1. ZnSiN<sub>2</sub> (space group #160), biaxial ε<sub>∥</sub> = +3%, (10-10) plane: PET-OMAD-S (machine-learned potential) volume 10.9 Å^3/atom
2. SnMgO<sub>2</sub> (space group #74), under uniaxial strain of -2.4% in the [010] direction: r2SCAN+D3(BJ) volume 16.2 Å^3/atom
3. Ca (space group #225), pressurized to 8 GPa: MACE-MPA-0 (machine-learned potential) volume 31.4 Å^3/atom
4. Ge<sub>7</sub>Se<sub>6</sub>Te (space group #12), pressurized to 1.5 GPa: r2SCAN volume 22.3 Å^3/atom
5. Nb<sub>4</sub>AsP<sub>3</sub> (space group #5), biaxial ε<sub>∥</sub> = +2.25%, (010) plane: PET-MAD-S 1.6 (machine-learned potential) volume 16.8 Å^3/atom
6. Pt<sub>3</sub>PdGe<sub>2</sub>Si<sub>2</sub> (space group #6): revPBE volume 16.5 Å^3/atom
7. ZrHf<sub>4</sub>Pb<sub>5</sub>O<sub>15</sub> (space group #35), biaxial ε<sub>∥</sub> = +2%, (001) plane: PBE volume 15.0 Å^3/atom
8. Al<sub>2</sub>Mn<sub>2</sub>SrO<sub>7</sub> (space group #15): PBE+U volume 14.6 Å^3/atom
9. LaMg<sub>2</sub>SbO<sub>6</sub> (space group #148): PBE volume 13.6 Å^3/atom
10. CuLu<sub>3</sub>S<sub>3</sub>Te<sub>2</sub> (space group #189): LDA volume 33.9 Å^3/atom
11. TaW<sub>2</sub> (space group #164): PET-OMat-S (machine-learned potential) volume 16.7 Å^3/atom
12. Cd<sub>2</sub>SeTe (space group #156): Stillinger-Weber (force field) volume 30.7 Å^3/atom
13. InBiSb<sub>2</sub>Te<sub>6</sub> (space group #160): PBE+D3(BJ) volume 31.7 Å^3/atom
14. HgSiN<sub>2</sub> (space group #160): PET-OMAD-S (machine-learned potential) volume 12.2 Å^3/atom
15. LaSb<sub>2</sub> (space group #63), biaxial ε<sub>∥</sub> = -1%, (001) plane: CHGNet 0.3.0 (machine-learned potential) (remark: doubtful: it relaxed to a cell whose proportions differ from the given one's by over 8%) volume 30.1 Å^3/atom
16. Al<sub>2</sub>CaSi<sub>2</sub> (space group #164): PBEsol volume 20.6 Å^3/atom; vs measured: volume 21.11 Å³/atom (diffraction)
17. Sn<sub>2</sub>NiPtHf<sub>2</sub> (space group #160), biaxial ε<sub>∥</sub> = +1.5%, (0001) plane: PBEsol volume 20.0 Å^3/atom
18. AlNbHf<sub>3</sub>Si<sub>3</sub> (space group #6): PBEsol volume 16.7 Å^3/atom
19. Zn<sub>2</sub>SSe (space group #115): PBE+D3(BJ) volume 21.1 Å^3/atom
20. Zr<sub>2</sub>PbCaO<sub>6</sub> (space group #38), pressurized to 8 GPa: PBEsol volume 13.0 Å^3/atom
21. MgO (space group F-43m): r2SCAN volume 11.9 Å^3/atom; vs measured: MgO (Fm-3m): volume 9.34 Å³/atom (diffraction)
22. ZrCaO<sub>2</sub>I<sub>2</sub> (space group #99): SevenNet-0+D3(BJ) (machine-learned potential) volume 21.7 Å^3/atom
23. HfTe<sub>2</sub> (space group #164): PBE+D3(BJ) volume 28.6 Å^3/atom
24. Ni<sub>3</sub>Co<sub>3</sub>Fe<sub>2</sub> (space group #26): PBEsol volume 10.5 Å^3/atom
25. LaCuOS (space group P4/nmm): PET-MAD-S 1.6 (machine-learned potential) volume 16.8 Å^3/atom; vs measured: volume 17.00 Å³/atom (diffraction)
26. Pb<sub>5</sub>STe<sub>4</sub> (space group #139), under uniaxial strain of +3% in the [100] direction: PET-OMAD-S (machine-learned potential) volume 32.2 Å^3/atom
27. zinc-blende CdS (space group F-43m): PET-OMat-S (machine-learned potential) volume 26.1 Å^3/atom; vs measured: volume 24.81 Å³/atom (diffraction)
28. Mo<sub>2</sub>TiHfSi<sub>8</sub> (space group #6), biaxial ε<sub>∥</sub> = -1.6%, (100) plane: SevenNet-l3i5 (machine-learned potential) volume 14.5 Å^3/atom
29. TiLaO<sub>3</sub> (space group #156): PBE volume 13.5 Å^3/atom; vs measured: TiLaO3 (Pm-3m): volume 12.05 Å³/atom (diffraction)
30. Al2PAs (space group R3m), -1.2% biaxial strain in the (11-20) plane: PET-OMAD-S+D3(BJ) (machine-learned potential) volume 20.8 Å^3/atom
31. Te (space group P4/mmm): PBE+D3(BJ) volume 31.3 Å^3/atom; vs measured: Te (P3121): volume 33.94 Å³/atom (diffraction)
32. TiPbO<sub>2</sub>S (space group #99): RPBE volume 17.7 Å^3/atom